DFT results

With MACE-MPA-0 (machine-learned potential), we obtain for Ba2ZrNbO6 (space group Pmma) (2 + 2 superlattice) a bulk elastic modulus of 153 GPa.
Calculations on ordered Sn0.5Ge0.5S0.5Te0.5 (space group R3m) with MACE-MPA-0 (machine-learned potential) yield a bulk elastic modulus of 35 GPa.
Calculations on hcp Al (space group P63/mmc) with DFT-LDA yield a bulk elastic modulus of 80 GPa. When Al (Fm-3m) is measured, the bulk modulus is 75.9 GPa (single crystal, from literature single-crystal elastic constants).
With HSE06 hybrid DFT, we obtain for ScAu (space group Pmma) a bulk elastic modulus of 112 GPa.
With r2SCAN meta-GGA, we obtain for ordered Cd0.5Hg0.5Te (space group P3m1) (3 + 3 superlattice) a bulk elastic modulus of 40 GPa.
With PET-OMat-S (machine-learned potential), we obtain for Rh2PtTi4 (space group R-3m) a bulk elastic modulus of 158 GPa.
Calculations on Mo3 Si2 V3 (space group R-3) (2 + 2 superlattice) with DFT (PBEsol) yield a bulk elastic modulus of 241 GPa.
With SevenNet-0 (machine-learned potential), we obtain for ordered Cr2FeAl0.5Ga0.5 (space group Pmmn) (2 + 2 superlattice) a bulk elastic modulus of 211 GPa.
With MACE-MPA-0 (machine-learned potential), we obtain for Bi1 Rh2 S2 Sb1 (space group P21) (2 + 2 superlattice) a bulk elastic modulus of 116 GPa.
Calculations on ordered Ta0.5Nb0.5Ir3 (space group P-6m2) (1 + 1 superlattice) with PET-OMat-S (machine-learned potential) yield a bulk elastic modulus of 311 GPa.
With rigid-ion Morse (force field), we obtain for ordered CaSi0.5Ge0.5O3 (space group Fm-3m) (1 + 1 superlattice) a bulk elastic modulus of 224 GPa.
Calculations on Hf3Zr3FeSe2 (space group P-62m) (1 + 1 superlattice) with MACE-MPA-0 (machine-learned potential) yield a bulk elastic modulus of 140 GPa.
With PET-OMat-S (machine-learned potential), we obtain for ordered Cs0.5Na0.5ZnAs0.5P0.5 (space group P4mm) (1 + 1 superlattice) a bulk elastic modulus of 24 GPa.
Calculations on As2 Ta1 W1 (space group Pmc21) (1 + 1 superlattice) with PET-OMat-S (machine-learned potential) yield a bulk elastic modulus of 161 GPa.
Calculations on Ba2 O6 Pb1 Sn1 (space group P4/mmm) (1 + 1 superlattice) with DFT (PBEsol) yield a bulk elastic modulus of 128 GPa.
Calculations on Lu6Al2CO (space group P4/mmm) (1 + 1 superlattice) with SevenNet-l3i5 (machine-learned potential) yield a bulk elastic modulus of 98 GPa.
Calculations on MnFe3PdNi (space group Pm) with PET-OMat-S (machine-learned potential) yield a bulk elastic modulus of 137 GPa.
With PET-OMat-S (machine-learned potential), we obtain for TaWRh4Ni2 (space group Cm) (2 + 2 superlattice) a bulk elastic modulus of 254 GPa.
Calculations on Al2 Pd1 Pt1 Y4 (space group Pmm2) (1 + 1 superlattice) with PET-OMat-S (machine-learned potential) yield a bulk elastic modulus of 70 GPa.
Calculations on Ge1 Pt1 Si1 Y1 (space group C2/m) (2 + 2 superlattice) with PET-OMAD-S (machine-learned potential) yield a bulk elastic modulus of 118 GPa.
Calculations on hexagonal ZnS with HISS yield a bulk elastic modulus of 81 GPa. When it is measured, the bulk modulus is 76 GPa (single crystal).
Calculations on FeCoRuGe (space group P3m1) (3 + 3 superlattice) with PET-OMat-S (machine-learned potential) yield a bulk elastic modulus of 195 GPa.
With MACE-MPA-0 (machine-learned potential), we obtain for Ba1 Eu1 Ge1 Si3 Zn4 (space group Cm) (2 + 2 superlattice) a bulk elastic modulus of 56 GPa.
With DFT (PBEsol), we obtain for Au2 Ga1 Ni1 (space group I4/mmm) a bulk elastic modulus of 169 GPa.
With MACE-MPA-0 (machine-learned potential), we obtain for TaNbNi3 (space group P4mm) (1 + 1 superlattice) a bulk elastic modulus of 172 GPa.
Calculations on Ag2 Bi1 Sb1 (space group Pmma) (1 + 1 superlattice) with PET-OMAD-S (machine-learned potential) (remark: doubtful: it relaxed to a cell whose proportions differ from the given one's by over 8%) yield a bulk elastic modulus of 72 GPa.
With PET-OMat-S (machine-learned potential), we obtain for Al1 Co4 Nb1 (space group F-43m) (1 + 1 superlattice) a bulk elastic modulus of 205 GPa.
With MACE-MPA-0 (machine-learned potential), we obtain for MnIr5 (space group Cmmm) a bulk elastic modulus of 325 GPa.
Calculations on HfBi2 (space group P4/nmm) with r2SCAN meta-GGA yield a bulk elastic modulus of 79 GPa.
Calculations on ordered Hf0.5Zr0.5B2 (space group P6/mmm) (1 + 1 superlattice) with optB88-vdW yield a bulk elastic modulus of 245 GPa.
Calculations on ordered Cs0.5Rb0.5Mg0.5Cd0.5Sb (space group Pmm2) (1 + 1 superlattice) with HSEsol yield a bulk elastic modulus of 21 GPa.
With PET-MAD-S 1.6 (machine-learned potential), we obtain for HfLi2AgAuHg (space group Pc) (2 + 2 superlattice) a bulk elastic modulus of 58 GPa.